B3LYP run on trigonal NaBaLaBr6 (P3) finished: V/N = 32.5 Å^3/atom
r²SCAN run on tetragonal BaLaTi2O6 (P4/mmm), 20 GPa finished: average DOS within approximately ±0.2 eV of the Fermi level = 0.239 states/eV per atom
MS1 run on orthorhombic Zr2BN (Cmcm) finished: average DOS within approximately ±0.2 eV of the Fermi level = 0.282 states/eV per atom
r²SCAN run on orthorhombic ZnAlNO (Pmc2_1) finished: E_form = -1.74 eV atom⁻¹
r²SCAN run on rhombohedral Sr2CoGe (R3m), uniaxial [0001] strain of +1% finished: average DOS within approximately ±0.2 eV of the Fermi level = 0.994 states/eV per atom, total energy per atom referenced to zero strain = 0.375 meV per atom, stress along the uniaxial loading direction (positive for tension) = 0.415 GPa
PET-OMat-S (machine-learned potential) run on tetragonal La5BiSe4 (I4/m) (remark: without LO-TO splitting) finished: highest-frequency Γ mode without LO–TO splitting = 168 1/cm
GGA-PBEsol run on MgCdHg2Te4 (R3m) finished: E_form = -0.37 eV atom⁻¹
rVV10 run on trigonal TaPt4Se8Te2 (P3m1) finished: bulk elastic modulus = 47 GPa
r²SCAN run on orthorhombic BeAg2SnTe4 (Fmm2) finished: average DOS within approximately ±0.4 eV of the Fermi level = 0.193 states/eV per atom
PET-OMat-S (machine-learned potential) run on Ti2TaW6 (C2/m) finished: G_VRH = 70.11 GPa, Hill Young's modulus EH = 190.9 GPa, Hill-averaged Poisson ratio = 0.362, polycrystalline P-wave velocity = 4.558 km/s, polycrystalline shear wave velocity = 2.121 km/s, Debye temperature (elastic) = 280.3 K
HSE run on ScVIr6 (P4/mmm) finished: average DOS within approximately ±0.2 eV of the Fermi level = 0.505 states/eV per atom
PBEsol+U run on monoclinic Na2CuF4 (P2_1/c), +2.4% (010) biaxial strain finished: largest local spin magnetic moment μ_spin = 0.784 μB
LAK run on tetragonal MnNi6Ga (P4/mmm), uniaxial [001] strain of -0.8% finished: magnetization M = 0.87 μB/atom
r²SCAN run on monoclinic Y2Si2O7 (yttrium disilicate) (P2_1/m), +0.5% (010) biaxial strain finished: length of lattice vector a = 5.067 Å, unit-cell parameter b = 8.041 Å, cell parameter along the c axis = 7.380 Å, density ρ = 4.039 g cm⁻³, mean nearest-neighbour distance = 1.727 Å, shortest center-to-vertex distance in the O coordination polyhedron = 1.608 Å [experimental value: Y2Si2O7 (P21/m): a = 5.036, b = 8.065, c = 7.327 Å (single crystal, single-crystal X-ray diffraction, on the paper's own axes); unstrained Y2Si2O7 (phase not stated): density 4.06 g/cm³]
HSE12s run on monoclinic BeNaAgSiSe4 (C2) finished: calculated bandgap energy = 2.12 eV
HSE12 run on orthorhombic Pb4Sn3S7 (Imm2), uniaxial [100] strain of -3% finished: calculated bandgap energy = 0.00 eV